DFT results

HgO6Pt3 (Cmmm) | HSE06@PBE | calculated E_g^dir 1.047 eV
Ga2GeMgN4 (I-4), -0.75% biaxial strain in the (001) plane | PET-OMat-S (machine-learned potential) | softest optical mode frequency at q = 0 (negative if unstable) 196.0 cm-1
AlBi2O6Ru (C2/m), at 3 GPa | MACE-MPA-0 (machine-learned potential) | cell volume per atom 12.0 Å³/atom
fct iron platinum, -1.6% biaxial strain in the (001) plane | DFT-LDA | net spin moment 1.56 μ_B/atom; vs measured: unstrained FePt (P4/mmm): net moment = 1.7 μB/atom
Li2P3 (C2/m), at 6 GPa | GW (G0W0@PBE) | calculated E_g^dir 1.297 eV
As2Ni2Sr (I4/mmm) | DFT (PBEsol) | product of resistivity and electron mean free path along the c direction 11.16 10⁻¹⁶ Ω m²
TlGaTe2 (thallium gallium ditelluride), 2D slab | PET-OMAD-S (machine-learned potential) | softest optical mode frequency at q = 0 (negative if unstable) 31.06 cm-1
S2Se3TeZn6 (P3m1), +4.5% shear strain between [0001] and [1-100] | revPBE+D3(BJ) | hole conductivity effective mass (directional harmonic mean) 0.303 m_0
LaRu3Si2 (P6/mmm) | DFT (PBE) | cell volume per atom 17.0 Å³/atom; vs measured: LaRu3Si2 (P63/m): volume = 16.55 Å³/atom (diffraction)
MoO5W (I4mm) | optB88-vdW | near-Fermi-level density of states (DOS, window half-width ≈ 0.2 eV) 0.424 states/eV per atom
HfSn3O8 (Cmmm), -1% biaxial strain in the (001) plane | mBJ | calculated E_g^dir 3.478 eV
ordered In0.5Al0.5Te (R-3m), +2.4% uniaxial strain along [11-20] | DFT (PBE) | cell volume per atom 29.4 Å³/atom